DFT results

* fcc Co: HSE density of states N(E) averaged over approximately EF ± 0.4 eV 0.424 states/eV per atom, spin polarization near the Fermi level -60.65 %, maximum local spin moment 1.968 Bohr magnetons; vs experiment: Co (cubic close-packed (fcc), nanocrystalline, Fm-3m): ordered moment 1.8 μB (film, 21.6 nm, for Co, 300 K, SQUID magnetometry)
* Mg2In5Bi in Pbam: r²SCAN (remark: without LO-TO splitting) top zone-centre optical mode 166 cm^-1